## AuAlO2 (R-3m)
r²SCAN results
net spin moment: 0.00 μ_B/atom

## rhombohedral strontium subnitride (R-3m, rhombohedral)
GGA-PBEsol results
mean atomic volume: 28.9 Å^3/atom

## monoclinic Bi2 Br1 S4 Y1 (C2/m, monoclinic)
r2SCAN+rVV10 results
remark: without LO-TO splitting
highest Γ-point phonon frequency: 304 1/cm

## CaO2 (I4/mmm)
HSE06 results
high-frequency dielectric constant: 2.96
lowest Γ-point optical vibrational wavenumber: -44 1/cm
frequency of the highest optical mode at the Γ point (LO–TO splitting included): 965 1/cm

## LiRaF3 (Pm-3m)
r²SCAN results
high-frequency dielectric constant: 2.55
lowest Γ-point optical vibrational wavenumber: 134 1/cm
frequency of the highest optical mode at the Γ point (LO–TO splitting included): 467 1/cm

## tetragonal Al1 Cu2 Ru1 Si1 (P4/nmm, tetragonal)
GGA-PBEsol results
theoretical band gap: 0.00 eV

## Li3N (Fm-3m)
r²SCAN results
mean atomic volume: 7.6 Å^3/atom
experiment: Li3N (P6/mmm): volume 11.36 Å³/atom (diffraction)

## trigonal Al3 I1 Mg1 Te4 (P3m1, trigonal)
HSE06 results
theoretical E_g^dir: 2.13 eV

## rhombohedral Ba1 P2 Zr1 (R-3m, rhombohedral)
r²SCAN results
formation enthalpy: -1.36 eV per atom

## monoclinic Cl1 Rh1 Te1 (C2/m, monoclinic)
r2SCAN+rVV10 results
mean atomic volume: 23.3 Å^3/atom

## hexagonal Rh1 Te1 Y1 (P6_3mc, hexagonal)
optB86b-vdW results
mean atomic volume: 21.6 Å^3/atom

## rhombohedral Sc1 Se2 Y1 (R-3m, rhombohedral)
isotropic Eliashberg theory in PBEsol results
superconducting critical temperature T_c from the isotropic Eliashberg equations: 5.9 K

## KLiBe2F6 (P1)
r2SCAN+rVV10 results
remark: without LO-TO splitting
highest Γ-point phonon frequency: 944 1/cm

## orthorhombic lithium metaborate (Cmc2_1, orthorhombic)
r2SCAN, of the electrons alone, at long wavelengths results
refractive index: 1.565
birefringence Δn: 0.143

## LaCo4B4 (P42/n)
r²SCAN results
net spin moment: 0.33 μ_B/atom

## monoclinic Cu1 Te3 Tl1 Zr1 (P2_1/m, monoclinic)
r²SCAN results
high-frequency dielectric constant: 13.34
lowest optic-mode frequency ω_opt,min: 25 1/cm
frequency of the highest optical mode at the Γ point (LO–TO splitting included): 219 1/cm
mean Born dynamical charge on Tl: 2.51 e
largest principal refractive index: 4.03

## hexagonal B2 Rh3 Sc1 (P6_222, hexagonal), spin polarization neglected
r²SCAN results
D_calc: 8.41 g/cc
cohesive energy E_c: 6.16 eV per atom
total density of states (TDOS) at E_F: 0.464 per eV per atom

## thortveitite-type indium germanate
DD-r2SCANH with spin-orbit coupling results
theoretical band gap: 5.25 eV
experiment: band gap 4.43 eV

## TlSrPS4 (Pnma)
DD-r2SCANH with spin-orbit coupling results
E_g^dir − E_g (DD-r2SCANH): 0.00 eV

## hexagonal Na1 S7 Si1 Y3 (P6_3, hexagonal)
r²SCAN results
D_calc: 3.66 g/cc
decomposition energy ΔE_d (compound minus competing phases): 60 meV per atom
cohesive energy E_c: 5.09 eV per atom
experiment: density 3.821 g/cm³ (hexagonal, single crystal, calculated from cell, X-ray)

## alumotantite (aluminum tantalate)
DD-r2SCANH with spin-orbit coupling results
theoretical band gap: 5.83 eV

## orthorhombic ordered Ta0.5Nb0.5B2 (Cmcm, orthorhombic)
r²SCAN results
theoretical band gap: 0.00 eV

## cubic antiperovskite Ca3SnO
r2SCAN+rVV10 results
formation enthalpy: -1.85 eV per atom

## monoclinic scandium(III) selenide (C2/m, monoclinic)
r²SCAN results
high-frequency dielectric constant: 8.46
lowest optic-mode frequency ω_opt,min: 98 1/cm
frequency of the highest optical mode at the Γ point (LO–TO splitting included): 312 1/cm
largest principal refractive index: 2.95
largest principal value of Z*(Sc): 6.83 e